PBEsol0+SOC predicts that CaCdO2 in P3121 (on the lattice of SrCdO2) has a calculated electronic band gap of 3.35 eV. Experiment gives unstrained Cd0.5Ca0.5O (alloy, Fm-3m) an optical gap of 2.83 eV.

GGA-PBEsol predicts that Ag₂CaSe₂ in P3̄m1 (remark: without LO-TO splitting) has a highest Γ-point phonon frequency of 189 cm^-1.

HSE06 predicts that SnInAgTa in Pmmm (remark: doubtful: it includes the strain energy of another functional's geometry) has a formation energy of 0.27 eV/atom.

r²SCAN predicts that WZnN₂ in P6₃/mmc (-1.5% (101̄0) biaxial strain) has a volume per atom of 9.7 Å³ per atom.

MS-B86bl gives ordered Mg₀.₇₅Zn₀.₂₅O in Cmmm (under 2 GPa pressure) a calculated smallest valence-to-conduction band gap at the same k-point of 3.632 eV.

rSCAN predicts that Li₂SiSSe₂ in Cmc2₁ (remark: doubtful: it includes the strain energy of another functional's geometry) has a formation energy of -1.07 eV/atom.

HSEsol gives cadmoselite (cadmium(II) selenide) (+1% (101̄0) biaxial strain) (remark: without LO-TO splitting) a highest Γ-point phonon frequency of 187 cm^-1.

r²SCAN predicts that Ge₃Si₆C in Cm has a mean nearest-neighbor distance dNN(Ge) of 2.067 angstrom.

r2SCANh predicts that TiSrF₅ in C2/c (under 4.5 GPa pressure) has a largest local magnetic moment (spin contribution) of 0.751 Bohr magnetons.

HISS+SOC gives Al₂In₃NAs₄ in R3m a calculated electronic band gap of 0.00 eV.

HSE06 predicts that ordered Sn₀.₁₂₅Ge₀.₆₂₅Si₀.₂₅ in R3m has a calculated smallest valence-to-conduction band gap at the same k-point of 0.565 eV.

GGA-PBEsol gives Sn₄SrSe₂S₃ in Imm2 a largest normal-mode wavenumber at the simulation cell's Brillouin-zone center of 223.5 cm^-1.

GGA-PBEsol gives Zr₃MgN in Pm3̄m (remark: without LO-TO splitting) a highest Γ-point phonon frequency of 542 cm^-1.

GGA-PBEsol predicts that Cd5ZnSSe5 in R3 has a directionally averaged hole effective mass (harmonic mean) of 0.199 mₑ, a Hill shear modulus of 16.96 GPa, a Young's modulus (Voigt–Reuss–Hill average) of 46.12 GPa, a C11 of 79.16 GPa and a C12 of 46.46 GPa.

GGA-PBEsol predicts that Er₂Ba₂O₅ in C2/m has a volume per atom of 16.7 Å³ per atom.

LDA gives Mg₂Ca₂Si₃Ge₃ in Pm (remark: doubtful: it includes the strain energy of another functional's geometry) a mixing enthalpy with respect to Pmn21 CaMgSi₃ and Pmn21 CaMgGe₃ of -34.30 meV/atom.

BEEF-vdW predicts that LuFr₃F₆ in I4/m has an electron band mass of 0.43 mₑ.

GGA-PBEsol gives Zn₃Pt in P4/mmm a C13 of 116.2 GPa, a C33 of 116.6 GPa, a C44 of 36.97 GPa, a directionally averaged bare plasma frequency of 7.630 eV, a free-carrier plasma energy in the ab plane of 7.095 eV and an intraband plasma energy for polarisation parallel to the c axis of 8.600 eV.

TASK gives ThZnBr₆ in C2/m a directionally averaged hole effective mass (harmonic mean) of 1.736 mₑ.

EAM (force field) gives AuAg3 in I4/mmm a volume per atom of 16.8 Å³ per atom.

r²SCAN predicts that RuAl2 in I4/mmm has a volume per atom of 13.7 Å³ per atom.

r2SCAN+rVV10 gives Ge₂In₂Te₅ in P3̄m1 a lattice parameter a of 4.189 angstrom, a c lattice constant of 17.34 angstrom, a crystal density of 6.382 g cm⁻³ and a mean distance to the closest neighbouring atom of 2.875 angstrom.

MACE-MPA-0 (machine-learned potential) gives AgNa₂AsS₄ in I4̄ a Hill shear modulus of 9.58 GPa, a Young's modulus (Voigt–Reuss–Hill average) of 25.65 GPa, a C11 of 47.28 GPa, a C12 of 21.10 GPa, a C13 of 18.71 GPa and a C33 of 31.92 GPa.

GLLB-SC gives HfBaN₂ in I4̄2d (at the lattice parameters of BaTiN₂) a calculated electronic band gap of 4.20 eV. Experimentally, unstrained HfBaN2 (P4/nmm) has a band gap of 2.17 eV (polycrystal, optical absorption edge).

GGA-PBEsol predicts that rhombohedral lithium metaniobate in R3c (-1% (0001) biaxial strain) (remark: without LO-TO splitting) has a highest Γ-point phonon frequency of 881 cm^-1. Experiment gives unstrained LiNbO3 (R-3) a highest zone-centre phonon of 738 cm⁻¹ (powder, Raman scattering).

vdW-DF-C09 predicts that NiCo₃ in P6̄m2 has a net magnetization of 1.36 Bohr magnetons per atom.

PBE0 predicts that Zn₂HgMgTe₄ in P3m1 (-3% biaxial strain in (0001), no Poisson relaxation) (remark: without LO-TO splitting) has a highest Γ-point phonon frequency of 298 cm^-1.

r²SCAN predicts that Lu₈Si₅C in I4̄ (remark: without LO-TO splitting) has a highest Γ-point phonon frequency of 400 cm^-1.

MACE-MPA-0 (machine-learned potential) predicts that Sn₂Cs₂Cl₅I in Amm2 has a formation energy of -1.50 eV/atom.

HSE06 predicts that Sn₄Ge₃PbSi₂ in R3m has a DOS near EF (about ±0.4 eV) of 0.067 states/eV per atom and a mixing enthalpy with respect to R3m Sn₄Ge₃Si₃ and R3m Sn₄Ge₃Pb₃ of 34.20 meV/atom.

r²SCAN predicts that MoTi₅Sb₂ in P4̄m2 has a volume per atom of 17.2 Å³ per atom.

r²SCAN gives HfSc2Ru3 in P4/mmm a formation energy of -0.71 eV/atom.